When tetragonal ScAlN2 (No. 129) is calculated with HSE06, the theoretical band-gap energy is 1.28 eV.
When rhombohedral KYS2 (No. 166) ((11-20) biaxial strain, ε = +2%) is calculated with DD-r2SCANH, the theoretical minimum direct band gap is 4.862 eV.
In the lab, KNbO3 (P4mm) shows a volume of 12.98 Å³/atom (diffraction). We ran SevenNet-l3i5 (machine-learned potential) on rhombohedral KNbO3 (R3m) and found that its mean atomic volume is 13.7 Å3/atom.
We ran PBEsol on triclinic CdGaAlSSe3 (No. 1) ((001) biaxial strain, ε = -1%) and found that its theoretical minimum direct band gap is 1.926 eV.